Simulation summary

Calculations on Au3BiCu3Sn5 (P3m1) (+0.8% biaxial strain parallel to (0001)) with DFT-PBEsol yield a mean atomic volume of 21.1 Å^3/atom. Calculations on K2Ge2CS (P3m1) with SevenNet-l3i5 (machine-learned potential) yield a c44 of 17.59 GPa. With SevenNet-0 (machine-learned potential), we obtain for Cs2O3Pb (Cmc21) a mean atomic volume of 23.7 Å^3/atom. In experiments on GaMnPt (P63/mmc), the saturation moment per atom is 0.8767 μB (Ni2In type, powder, 4 K, VSM magnetometry). With DFT-PBEsol, we obtain for hexagonal GaMnPt a net magnetic moment μ of 1.21 Bohr magnetons per atom. Calculations on Co3Cs2F12Zr (R-3m) with PBE+U yield a lattice parameter along the a axis of 7.519 Å and a c-axis length of 19.61 Å. Calculations on C2I2SrZr (Cm) (+2.4% biaxial (001) strain at constant perpendicular cell length) with PBE+D3(BJ) yield a mean distance to the closest neighbouring atom of 2.287 Å, a d_min(Zr–first shell) of 2.203 Å and a first-shell Zr bond distance (max.) of 2.696 Å. Calculations on ordered Mg0.75Zn0.25O (Pm-3m) with revPBE+D3 (remark: doubtful: it includes the strain energy of another functional's geometry) yield a heat of formation of -2.33 eV/atom. With TPSS, we obtain for K3Nb2O9Ta (P4/mmm) a computed minimum direct band gap of 2.086 eV. Calculations on C3Si2 (I-4m2) with PET-OMAD-S (machine-learned potential) yield a mean atomic volume of 9.4 Å^3/atom. Calculations on ordered MgBeTe0.5Se1.5 (R3m) with PET-OMat-S (machine-learned potential) yield a shear modulus (VRH average) of 22.37 GPa, a Hill Young's modulus EH of 58.24 GPa, a c11 of 76.37 GPa, a c12 of 29.86 GPa, a c13 of 29.92 GPa and a c33 of 115.2 GPa. Calculations on ordered Ta0.4Nb0.6C (R-3m) with DFT (LDA) yield a mean atomic volume of 10.8 Å^3/atom. Calculations on InLuSn (Imma) with PET-OMAD-S (machine-learned potential) (remark: without LO-TO splitting) yield a highest optical phonon frequency at Γ of 229 cm-1. With RPBE, we obtain for MoMn3Ge4 (R3) a net magnetic moment μ of 0.80 Bohr magnetons per atom. Calculations on CaHfO6PbSn (F-43m) with DFT-PBE (remark: doubtful) yield an effective mass of electrons of 0.36 m₀. When unstrained NaNbO3 (Pbcm) is measured, the smallest direct gap is 4.45 eV (295 K, spectroscopic ellipsometry). Calculations on NaNbO3 (R3m) (-0.75% biaxial strain in the (0001) plane) with PW91 yield a computed minimum direct band gap of 3.168 eV. Calculations on HgSeSnTe (Pmm2) with DFT (r2SCAN) yield a first-shell Se bond distance (max.) of 2.885 Å.